Computed values

compound & space group & case & theory & volume [Å³ per atom] & measured \\
\hline
rock-salt yttrium nitride & - & -1.5% (111) biaxial strain & LDA & 13.7 & unstrained YN (Fm-3m): volume 14.65 Å³/atom (diffraction) \\
La$_{2}$Ir$_{3}$CuTl$_{4}$ & P$\bar{4}$m2 & - & PBEsol & 22.2 & - \\